DFT results

CoAg (P3m1) (in the ferromagnetic phase) was studied in GGA-PBEsol, where its lattice parameter along the a axis equals 2.679 Å, its c equals 8.789 Å, its mass per unit volume equals 10.14 g/cm3 and its average distance from each atom to its closest neighbor equals 2.521 Å. Within GGA-PBEsol, SnC (R3m) is found to have a calculated band-gap energy of 0.00 eV. Within r²SCAN+D3(BJ)-ATM, ordered Ta0.25Nb0.75P (C2) (biaxial ε_∥ = +3%, (001) plane) is found to have a cell volume per atom of 16.5 A^3/atom. Within GGA-PBE, yttrium monotelluride (P-6m2) ((0001) plane strained biaxially by +2.25%, remaining dimensions unchanged) is found to have a minimum optical phonon frequency ω_min at the Γ point (imaginary modes negative) of 143.1 1/cm. tungsten trisulfide (Pm-3m) ((001) plane strained biaxially by +4.5%, remaining dimensions unchanged) was studied in optB88-vdW (remark: doubtful), where its minimum optical phonon frequency ω_min at the Γ point (imaginary modes negative) equals -155.3 1/cm. InGa2As2Sb (P3m1) was studied in DFT-LDA, where its cell volume per atom equals 25.8 A^3/atom. MnFeCo (P3m1) (+2.4% strain along [11-20], no Poisson relaxation) was studied in MEAM (force field), where its energy difference ΔE with respect to the unstrained lattice equals 5.165 meV atom⁻¹ and its σ (uniaxial, tension positive) equals 5.687 GPa. ordered ZnTe0.25Se0.75 (P-43m) was studied in PET-OMat-S+D3(BJ) (machine-learned potential), where its VRH shear modulus G equals 25.94 GPa, its E_VRH equals 67.75 GPa, its elastic stiffness constant C11 equals 79.00 GPa, its elastic stiffness constant C12 equals 47.67 GPa, its elastic stiffness constant C44 equals 36.38 GPa and its Poisson's ratio (Hill) equals 0.306. Within DFT-LDA, MgZnF4 (Cmmm) is found to have a formation enthalpy of -3.37 eV atom⁻¹. TiV2NbO8 (Pmmm) (at 5 gigapascals) was studied in GGA-PBEsol, where its maximum distance from V to its first-shell neighbors equals 1.961 Å and its volumetric change equals -2.015 %. ordered W0.5Mo0.5SSe (P-6m2) (biaxial ε_∥ = +3%, (0001) plane) was studied in GFN1-xTB (tight binding) (remark: doubtful: it relaxed to a cell whose proportions differ from the given one's by over 8%; without LO-TO splitting), where its highest optical phonon frequency at Γ equals 381 1/cm. Within MACE-MPA-0 (machine-learned potential), Hf2GeSiO8 (Cmmm) is found to have a K_0 of 212 GPa. SrIn2P2 (P63/mmc) was studied in GGA-PBE, where its m_h* (harmonic average over directions) equals 0.103 m_0. Within GGA-PBEsol, an ultrathin sheet of CoCrS2I2 (in the unit cell of CoCrS2Br2) is found to have a vacuum work function of 4.99 eV. Measurements on unstrained BaZrO3 (Pm-3m) find a volume of 14.73 Å³/atom (diffraction). cubic barium zirconate (biaxial ε_∥ = +1.6%, (110) plane) was studied in rigid-ion Morse (force field), where its cell volume per atom equals 15.1 A^3/atom. ordered HgS0.5Se0.5 (P-4m2) (in the unit cell of Cd2SSe) was studied in PET-MAD-S 1.6 (machine-learned potential) (remark: without LO-TO splitting), where its highest optical phonon frequency at Γ equals 232 1/cm. InAl2As2Sb (Imm2) (-3% strain along [001], no Poisson relaxation) was studied in HSE, where its calculated smallest valence-to-conduction band gap at the same k-point equals 1.243 eV. Within GGA-PBE, Pt3Ni5Si4 (P3m1) (remark: doubtful: it includes the strain energy of another functional's geometry) is found to have a formation enthalpy of -0.47 eV atom⁻¹. Within rev-vdW-DF2, Ge2Y2Te5 (P-3m1) is found to have a m_e* of 0.18 m_0. Within GGA-PBE, ordered SrHf0.5Ti0.5O3 (Amm2) ([001]–[100] shear strain: +1.2%) (remark: doubtful) is found to have a m_e* of 2.89 m_0. Within PET-OMat-S (machine-learned potential), B4N3P (P3m1) (remark: without LO-TO splitting) is found to have a highest optical phonon frequency at Γ of 1105 1/cm. Within GW (G₀W₀@PBE), In2AlP3 (P3m1) (biaxial ε_∥ = +1%, (11-20) plane) is found to have a calculated band-gap energy of 1.51 eV. ordered Hf0.4Zr0.6O2 (C2/m) was studied in SevenNet-l3i5 (machine-learned potential), where its formation enthalpy equals -3.35 eV atom⁻¹. Au7GeSi (P3m1) was studied in PET-OMat-S (machine-learned potential), where its cell volume per atom equals 17.9 A^3/atom.